Simulation summary

With DFT-r2SCAN, we obtain for the (311) facet of AlFeMnW [F-43m, cubic] (NM calculation) a specific surface energy of 3.87 J/m². Calculations on Ni3CsGe2Si2 [R-3m, rhombohedral] (NM calculation) with r2SCAN+rVV10 yield a V/N of 18.6 Å3/atom. With DFT-HSE06, we obtain for Mg7TiO9 [P312] a calculated band-gap energy of 4.99 eV. With DFT-r2SCAN, we obtain for CsNi2Si2 [I4/mmm] an incompressibility of 36 GPa. With r2SCAN+rVV10, we obtain for Ga2BeO4 [R-3, rhombohedral] a calculated minimum vertical gap between the valence and conduction bands of 3.75 eV. Calculations on a neutral O vacancy in BiAl(BO3)2 [P-31c] (O-rich) with DFT-r2SCAN yield a defect formation enthalpy ΔH_f of 6.02 eV. With r2SCAN+rVV10, we obtain for Hg10CdRuSe4S8 [P1] (no spin) a theoretical density of 7.46 g/cm^3, an energy of cohesion of 2.31 eV/atom and an electronic density of states at the Fermi level N(E_F) of 0.064 per eV per atom. With DFT-r2SCAN, we obtain for MgAs2O5 [P21/c, monoclinic] a shear modulus G of 26 GPa and an elastic modulus (E) of 62 GPa. Calculations on the (13-1) facet of Hf2Au3NaO6 [C2/m, monoclinic] with DFT-r2SCAN yield a specific surface energy of 0.86 J/m². Calculations on Zr7Sc2N10 [C2/m, monoclinic] with DFT-r2SCAN yield an incompressibility of 227 GPa. Calculations on Ni6NbZr [Pmm2, orthorhombic] with RPA on RPBE's orbitals, for PBEsol's lowest face yield a γ_RPA of 2.44 J/m². With DFT-r2SCAN, we obtain for BaThRu2Si2 [Pmma] a net spin moment of 0.00 μ_B/atom. Experimentally, CaTe (Fm-3m) has an optical gap of 4.1 eV. Calculations on CaTe [P63/mmc, hexagonal] with DFT-HSE06 yield a calculated band-gap energy of 2.76 eV. With r2SCANh, we obtain for SrZr4N6 [P2/m] a V/N of 14.7 Å3/atom. With DFT-r2SCAN, we obtain for PdSi23O48 [C2] an incompressibility of 37 GPa. With DFT-r2SCAN, we obtain for Bi4TiSi2O12 [I-42d] a formation energy per atom of -2.19 eV/atom.